crystal & symmetry & theory & result & experiment \\
\hline
CsIF2 & C2/m, No. 12 & r²SCAN+rVV10 & calculated density 4.52 g cm⁻³; energy above the lowest-energy combination of other phases 3 meV per atom; cohesive energy (E_coh) 3.05 eV per atom & - \\
LuGa3 & Pm-3m & r²SCANh & calculated bandgap 0.00 eV & band gap 0 eV (a metal, no gap) \\